With r2SCAN meta-GGA, we obtain for GaAl2As2Sb [Pm] a formation energy of -0.5 eV per atom.
Calculations on V3Zn6Al2Ga [C2/m] (at 6 GPa) with HSE06 hybrid DFT yield a near-Fermi-level density of states (DOS, window half-width ≈ 0.4 eV) of 0.224 states/eV per atom.
With r2SCAN meta-GGA, we obtain for MoPt [Pmma] (-0.8% biaxial strain in the (010) plane) (remark: without LO-TO splitting) a highest Γ-point phonon frequency of 230 cm-1.
With HSE06+BSE, we obtain for Cs<sub>2</sub>SiGeH<sub>6</sub> [Pm] (using the Rb<sub>2</sub>SiGeH<sub>6</sub> cell parameters) an E<sub>b</sub> (lowest direct exciton) of 0.554 eV and an excitation energy of the lowest-lying bright excitonic state of 2.355 eV.
With SG4, we obtain for Ba<sub>2</sub>AsI [R-3m] a stiffness matrix element C33 of 36.04 GPa, a stiffness matrix element C44 of 16.75 GPa, a Poisson's ratio (Voigt–Reuss–Hill average) of 0.269, an aggregate compressional wave velocity V<sub>P</sub> of 3.016 km/s, a polycrystalline transverse sound velocity of 1.696 km/s and a Debye temperature Θ<sub>D</sub> from the average sound velocity of 164.0 K.
Calculations on TaNbCo<sub>2</sub>Si<sub>2</sub> [P-4m2] ((001) plane strained biaxially by -0.75%) with HSE06 hybrid DFT (remark: doubtful: the step to a band edge, which was taken from another method's bands, may not hold here) yield a computed direct gap E<sub>g</sub>,dir of 2.027 eV.
With HSE06 hybrid DFT, we obtain for MoWO6 [Pma2] a V/N of 14 Å³ per atom.
Calculations on InGaAl2P4 [P-42m] (uniaxial strain ∥ [001]: +0.8%) with HSE06 hybrid DFT yield a computed band gap of 2.3 eV.
With HSE06 hybrid DFT, we obtain for stannite-type copper zinc tin sulfide a computed band gap of 1.2 eV.
When unstrained ZnTe (F-43m) is measured, the volume is 28.22 Å³/atom (diffraction). Calculations on zinc telluride (ZnTe) [P6<sub>4</sub>22] (uniaxial [0001] strain of +2.25%) with LAK yield a V/N of 28 Å³ per atom.
Calculations on Sc2GaN3 [P21/m] with r2SCAN meta-GGA yield a ⟨d⟩ from the Ga site to its 6 NNs of 2.181 Å.
Calculations on Mg2ZrO4 [Imma] with HSE06 hybrid DFT yield a computed direct gap E<sub>g</sub>,dir of 5.536 eV.